Task: estimate the r2SCAN result for CMnNb (space group No. 129).
Answer: largest atomic magnetic moment 3.01 μB, spontaneous magnetization 0.00 T, magnitude of the spin polarization at the Fermi level 0.00 % and energy of the lowest non-ferromagnetic order relative to the ferromagnetic state -273.7 meV per magnetic atom

Q: What does r2SCAN give for Lu2Co3Ru (space group P63/mmc)?
A: The shear modulus μ is 20 GPa and the modulus of elasticity in tension is 56 GPa.

Q: What does r2SCAN+U give for Cu₄O₂₁Sr₇Tc₆ (space group No. 2)?
A: The largest atomic magnetic moment is 1.50 μB, the spontaneous magnetization is 0.00 T and the energy of the lowest non-ferromagnetic order relative to the ferromagnetic state is -318 meV per magnetic atom.

Q: What does r2SCANh give for Ca₄HfSi₄O₁₄·5H₂O (space group No. 1)?
A: The magnetic moment per atom is 0.00 μ_B/atom.

Q: What does r2SCAN give for O₆PbTeTi(0001) (space group No. 163)?
A: The γ_surf is 0.38 J m-2.

Q: What does r2SCAN give for Ni₆SiTi (space group No. 123)?
A: The shear modulus μ is 108 GPa and the modulus of elasticity in tension is 280 GPa.

Q: What does r2SCAN give for As₂CdRbTi (space group No. 62)?
A: The magnetic moment per atom is 0.20 μ_B/atom.

In experiments on FeNiSb (F-43m), the saturation moment per atom is 0.787 μB (C1_b half-Heusler).
Q: What does r2SCAN give for half-Heusler FeNiSb?
A: The magnetic moment per atom is 0.00 μ_B/atom.

Q: What does r2SCAN give for GaHfO₅Sc (space group No. 15)?
A: The formation energy from the elements is -3.17 eV/atom.

Q: What does r2SCAN give for GeO₂Ti₂ (space group No. 63) (remark: the magnetic order is undecided)?
A: The largest atomic magnetic moment is 0.14 μB, the spontaneous magnetization is 0.01 T, the magnitude of the spin polarization at the Fermi level is 1 % and the energy of the lowest non-ferromagnetic order relative to the ferromagnetic state is 1 meV per magnetic atom.

Q: What does r2SCAN give for Al₃Nb₁₅Sn₂(001) (space group No. 10)?
A: The γ_surf is 2.15 J m-2.

Task: estimate the r2SCAN+rVV10 result for the (10-1) surface of HgGeSe (space group P21/m).
Answer: γ_surf 0.38 J m-2

Task: estimate the r2SCAN+U result for Mg2CrWO6 (space group P1).
Answer: magnetic moment per atom 0.00 μ_B/atom

Task: estimate the r2SCAN result for the (100) surface of Sn2ClF3 (space group P213).
Answer: γ_surf 0.32 J m-2

Q: What does r2SCAN give for the (001) surface of Fe4Ir (space group I4/m)?
A: The work function Φ is 3.99 eV.

Task: estimate the r2SCAN+rVV10 result for Ag₂₃Cd₁₅S₉Zn₆ (space group No. 115).
Answer: atomic volume 19.3 Å3/atom

Q: What does r2SCAN give for Al₃CoFe (space group No. 10) (remark: the magnetic order is undecided)?
A: The magnetic moment per atom is 0.43 μ_B/atom.

Q: What does PBEsol+DMFT at 600 K give for cubic perovskite CoO₃Sr?
A: The DMFT magnetic-ion character of the band-edge states (lesser of the two edge values, 0 if there is no gap or a broad band defines it) is 0.00 %.

Q: What does r2SCAN give for Al₂HfOs₄Ta(113) (space group No. 123)?
A: The γ_surf is 3.02 J m-2.

Q: What does r2SCAN give for B₆Be₁₃C₂Si₃ (space group No. 115)?
A: The magnetic moment per atom is 0.00 μ_B/atom.

Task: estimate the r2SCAN+rVV10 result for CoFPZn (space group No. 36) (remark: the magnetic order is undecided).
Answer: largest atomic magnetic moment 0.32 μB, spontaneous magnetization 0.05 T, magnitude of the spin polarization at the Fermi level 33 % and energy of the lowest non-ferromagnetic order relative to the ferromagnetic state 0.0 meV per magnetic atom

Task: estimate the PBEsol result for AsRuV (space group No. 62).
Answer: atomic volume 14.0 Å3/atom

Q: What does r2SCAN give for Ni₂Pd₄Sc(010) (space group No. 11)?
A: The work function Φ is 4.53 eV.

Q: What does HSE06 give for Mg₃MnO₄ (space group No. 166)?
A: The magnetic moment per atom is 0.00 μ_B/atom.

Task: estimate the r2SCAN result for O₄SSr₂W (space group No. 57).
Answer: volumetric mass density 5.00 g cm⁻³, energy above the convex hull of competing phases 159 meV atom⁻¹ and cohesion energy 5.86 eV/atom

Experimentally, MgP2Si (I-42d) has a volume of 20.65 Å³/atom (diffraction).
Q: What does r2SCAN give for MgP₂Si (space group No. 14)?
A: The atomic volume is 19.5 Å3/atom.

Task: estimate the r2SCAN+U result for Li₇Mo₄O₂₄TaTc₃ (space group No. 146).
Answer: atomic volume 10.4 Å3/atom

Task: estimate the r2SCAN result for AuCuNi₂Pd₄ (space group No. 123).
Answer: atomic volume 13.9 Å3/atom

Task: estimate the r2SCAN result for MgMo₂O₇ (space group No. 14).
Answer: shear modulus μ 18 GPa and modulus of elasticity in tension 45 GPa

Task: estimate the r2SCAN+rVV10 result for PdTe₄ (space group No. 5).
Answer: formation energy from the elements -0.18 eV/atom

Task: estimate the r2SCAN result for N₅U₃ (space group No. 14).
Answer: atomic volume 14.4 Å3/atom

Experiment gives NTa (phase not stated) a formation enthalpy of -252.4 kJ/mol, or -1.308 eV/atom (298 K).
Task: estimate the r2SCAN result for WC-type NTa.
Answer: formation energy from the elements -1.34 eV/atom